* chalcopyrite MgSiP2 (I-42d, #122), +2% uniaxial strain along [100]: MS-PBEl energy difference ΔE with respect to the unstrained lattice 2.133 meV atom⁻¹, uniaxial stress (tension positive) 1.661 GPa
* VMo6 (R-3m, #166): PBEsol density of electronic states g(E) within roughly 0.2 eV on either side of the Fermi level 0.524 states/eV per atom, Voigt–Reuss–Hill shear modulus 123.7 GPa, E_VRH 322.2 GPa, elastic stiffness constant C11 428.2 GPa, elastic stiffness constant C12 179.8 GPa, elastic stiffness constant C13 203.9 GPa
* NbTaAl10 (P312): HSE06 volume 16.1 A^3/atom
* Cd3HgS3Se (Pm, #6): Stillinger-Weber (force field) volume 25.6 A^3/atom
* BaMgZn2 (Fm-3m): PBEsol density of electronic states g(E) within roughly 0.2 eV on either side of the Fermi level 0.614 states/eV per atom, mean Fermi velocity ⟨v_F⟩ 4.119 10⁵ m/s, Voigt–Reuss–Hill shear modulus 11.24 GPa, E_VRH 30.48 GPa, elastic stiffness constant C11 55.12 GPa, elastic stiffness constant C12 25.28 GPa
* W3CuAl2 (P2/m): EAM (force field) wavenumber of the lowest-lying optical phonon at the Brillouin zone centre (negative if imaginary) -47.87 cm^-1
* Ga2AlP2Bi (I-4m2, #119): GW (G0W0@r²SCAN) theoretical lowest direct band-gap energy E_dir 0.696 eV
* Hg4ZnSe2Te3 (Imm2, #44): PET-OMAD-S (machine-learned potential) wavenumber of the lowest-lying optical phonon at the Brillouin zone centre (negative if imaginary) 10.54 cm^-1
* K2PtSeS (C2/c, #15): PET-OMat-S (machine-learned potential) volume 26.7 A^3/atom
* Si2Te (Cmcm, #63), at 2 GPa: HSE06 density of electronic states g(E) within roughly 0.2 eV on either side of the Fermi level 0.044 states/eV per atom
* AuSiAs (R3m, #160), +1.5% uniaxial strain along [11-20]: WC theoretical E_g 0.63 eV
* Al2Ga2SbAs3 (Pmm2): r²SCAN-L volume 24.4 A^3/atom
* SrSi2-type BaSi2, +1% uniaxial strain along [001]: SevenNet-l3i5 (machine-learned potential) energy difference ΔE with respect to the unstrained lattice 0.168 meV atom⁻¹, uniaxial stress (tension positive) 0.212 GPa
* In2GaAl2N5 (Imm2): PET-MAD-S 1.6+D3(BJ) (machine-learned potential) Voigt–Reuss–Hill shear modulus 92.08 GPa, E_VRH 236.2 GPa, ν_H 0.282, Vickers hardness H_V from an empirical formula 13.90 GPa, v_L (polycrystal) 7.314 km s⁻¹, polycrystalline transverse sound velocity 4.027 km s⁻¹
* BeCd2Se3 (P3m1, #156): r2SCAN formation enthalpy -0.71 eV/atom
* Mg4NbO5 (I4/m, #87): PBEsol formation enthalpy -2.30 eV/atom
* MgCd3Se3Te (P3m1, #156): r2SCAN formation enthalpy -0.87 eV/atom
* MgTe (F-43m, #216), -2% biaxial strain in the (111) plane: LDA energy difference ΔE with respect to the unstrained lattice 5.522 meV atom⁻¹, average in-plane normal stress (+ tensile, − compressive) -1.366 GPa
* NaTiFeBiO6 (R3, #146): HSE12s (remark: doubtful: the run may have ended in a false, metastable or unconverged electronic or spin state) maximum atom-resolved spin moment 2.335 μB
* Ba2IrAuN (P4/mmm, #123): HSE06 elastic stiffness constant C33 339.4 GPa, elastic stiffness constant C44 19.24 GPa, ν_H 0.284, v_L (polycrystal) 3.589 km s⁻¹, polycrystalline transverse sound velocity 1.973 km s⁻¹, Debye temperature derived from elastic moduli 223.7 K
* CdSc4C2S (P-6m2, #187), on the lattice of MgSc4C2S: PBEsol (remark: doubtful) c-axis ρ_e-ph at room temperature 658.0 micro-ohm cm
* NbMo2C2N (Amm2): HSE06 volume 10.3 A^3/atom
* Cd4HgSe5 (I-4m2): optB88-vdW (remark: doubtful: the gap is so narrow that the bands may be crossed or inverted) theoretical E_g 0.08 eV
* r-BN (R3m): rev-vdW-DF2 volume 8.8 A^3/atom; vs expt.: BN (F-43m): volume = 5.91 Å³/atom (diffraction)
* In5P2As3 (Cm, #8), at 6 GPa: PBEsol wavenumber of the lowest-lying optical phonon at the Brillouin zone centre (negative if imaginary) 38.80 cm^-1
* NaAlAsH (P63mc, #186), at 12 GPa: r2SCAN theoretical E_g 2.20 eV
* SrMgAu2Ga2 (P-3m1): SevenNet-0 (machine-learned potential) (remark: without LO-TO splitting) highest Γ-point phonon frequency 172 cm^-1
* AlInO2Cl2 (Pmm2, #25): HSE06+D3(BJ) volume 16.7 A^3/atom
* ZrZnIn (P63/mmc, #194): HISS density of electronic states g(E) within roughly 0.4 eV on either side of the Fermi level 0.271 states/eV per atom
* ZrMo3Ga2C2 (P3m1): PBEsol volume 13.8 A^3/atom
* H4SnNCl3 (R3, #146): LDA (remark: without LO-TO splitting) highest Γ-point phonon frequency 3264 cm^-1
* Au5ZnAl2 (Cmmm, #65): PBEsol wavenumber of the lowest-lying optical phonon at the Brillouin zone centre (negative if imaginary) -30.69 cm^-1